BaSnHf2O6 (space group Pmm2, #25), F_{O} center (4-fold site), doped with 16.7% fluorine by r²SCAN -> lattice constant a 4.121 Å, lattice constant b 8.252 Å, lattice constant c 4.263 Å, mean distance from the doped site to its 2 nearest neighbours 2.173 Å, change in volume per atom 1.143 %
BeZnO2 (space group P3m1), Al substituting for Zn, 1 in 9 by PBE -> lattice constant a 2.970 Å, lattice constant c 5.020 Å, mean distance from the doped site to its 4 nearest neighbours 1.786 Å, change in volume per atom 0.075 %
Zn6SeTe5 (space group P3m1, #156), Sb_{Te} center (site 4 of 5), doped with 20% antimony by PBEsol -> lattice constant a 4.191 Å, lattice constant c 21.19 Å, mean distance from the doped site to its 4 nearest neighbours 2.635 Å, change in volume per atom -0.649 %
MgGeN2 (space group P3m1, #156), In_{Ge} center, biaxially strained by +2% in the ordered crystal's own (0001) plane, 1 out of 9 by PBEsol -> lattice constant a 3.273 Å, lattice constant c 5.363 Å, mean distance from the doped site to its nearest neighbour 2.056 Å, change in volume per atom 0.883 %
YCuAs2 (space group P4/nmm, #129), Sn_{As} center (4-fold site), 1 of 16 replaced by PBE -> lattice constant a 3.965 Å, lattice constant c 9.787 Å, mean distance from the doped site to its 4 nearest neighbours 2.624 Å, change in volume per atom 1.490 %
PbHfS3 (space group Pnma, #62) by PBE -> lattice constant a 9.264 Å, lattice constant b 3.785 Å, lattice constant c 14.13 Å, density 6.462 g/cm³, mean distance to the nearest neighbour 2.577 Å, shortest distance between two atoms 2.507 Å; vs experimental value: a = 8.988, b = 3.739, c = 13.924 Å (diffraction, on the paper's own axes), density 6.84 g/cm³ (orthorhombic, X-ray density)
Cr2In (space group I4/mmm, #139) by r²SCAN -> lattice constant a 3.013 Å, lattice constant c 9.472 Å, density 8.451 g/cm³, mean distance to the nearest neighbour 2.523 Å, shortest distance between two atoms 2.378 Å
In4GaAs5 (space group R3m, #160) by PBEsol -> lattice constant a 4.249 Å, lattice constant c 52.08 Å
NbVO5 (space group Cm, #8), Ta_{Nb} center, 1 of 4 replaced by r²SCAN -> lattice constant a 12.30 Å, lattice constant b 3.709 Å, lattice constant c 4.008 Å, mean distance from the doped site to its 6 nearest neighbours 1.996 Å, change in volume per atom -0.393 %
ThAu (space group Cmcm, #63), Hf_{Th} center, 1 of 12 replaced by r²SCAN -> lattice constant a 3.842 Å, lattice constant b 11.63 Å, lattice constant c 4.572 Å, mean distance from the doped site to its 7 nearest neighbours 2.927 Å, change in volume per atom -2.011 %
Ti4CN3 (space group P4/mmm, #123) by PBE -> lattice constant a 3.018 Å, lattice constant c 8.549 Å
In3Al2AsP4 (space group P1), Cd substituting for In (site 1 of 3), 1 in 9 by PBE -> lattice constant a 4.096 Å, lattice constant b 5.822 Å, lattice constant c 10.87 Å, mean distance from the doped site to its 4 nearest neighbours 2.572 Å, change in volume per atom -0.189 %
TiTaAl2 (space group Pmmm), Hf substituting for Ta, 1 in 8 by PBEsol -> lattice constant a 2.822 Å, lattice constant b 4.073 Å, lattice constant c 5.623 Å, mean distance from the doped site to its 12 nearest neighbours 2.870 Å, change in volume per atom 0.765 %
Ir3Ge7-type Mo3Sb7, Sn_{Sb} center (7-fold site), doped with 7.14% tin by r²SCAN -> lattice constant a 9.626 Å, mean distance from the doped site to its 7 nearest neighbours 2.968 Å, change in volume per atom 0.180 %
θ-Al2O3 (space group C2/m), Si substituting for Al (4-fold site), 25% Si by PBEsol -> lattice constant a 11.82 Å, lattice constant b 2.868 Å, lattice constant c 5.875 Å, mean distance from the doped site to its 4 nearest neighbours 1.751 Å, change in volume per atom -0.298 %
CoNiSi4 (space group P4/mmm, #123) by PBE -> lattice constant a 3.811 Å, lattice constant c 5.366 Å, density 4.901 g/cm³, mean distance to the nearest neighbour 2.321 Å, shortest distance between two atoms 2.317 Å
MoWS2Se2 (space group P3m1) by r²SCAN+D3(BJ) -> lattice constant a 3.232 Å, lattice constant c 25.43 Å
L11 PtCu (space group R-3m), Pd substituting for Pt, 1 in 16 by PBEsol -> lattice constant a 2.695 Å, lattice constant c 12.76 Å, mean distance from the doped site to its 12 nearest neighbours 2.663 Å, change in volume per atom -0.164 %
HgZnSiSe4 (space group I-4, #82), Al_{Si} center, 1 of 5 replaced by PBEsol -> lattice constant a 5.412 Å, lattice constant c 11.65 Å, mean distance from the doped site to its 4 nearest neighbours 2.407 Å, change in volume per atom 0.435 %
Zn2SSe (space group R3m, #160) by PBEsol -> lattice constant a 3.886 Å, lattice constant c 19.06 Å
A15 Nb3Ga, Al_{Ga} center, doped with 25% aluminum by r²SCAN -> lattice constant a 5.164 Å, mean distance from the doped site to its 12 nearest neighbours 2.887 Å, change in volume per atom 0.198 %
ZrSn2S6 (space group C2/m, #12) by PBE+D3(BJ) -> lattice constant a 13.10 Å, lattice constant b 3.649 Å, lattice constant c 8.697 Å, density 4.289 g/cm³, mean distance to the nearest neighbour 2.562 Å, β of the conventional cell 103.9 °
MgCdSe2 (space group P3m1, #156), Zn_{Cd} center, 1 of 9 replaced by PBE -> lattice constant a 4.302 Å, lattice constant c 6.981 Å, mean distance from the doped site to its 4 nearest neighbours 2.504 Å, change in volume per atom -1.311 %
trigonal Mg3As2, Te_{As} center, 1 of 12 replaced by PBEsol -> lattice constant a 4.303 Å, lattice constant c 6.745 Å, mean distance from the doped site to its 7 nearest neighbours 2.972 Å, change in volume per atom 2.938 %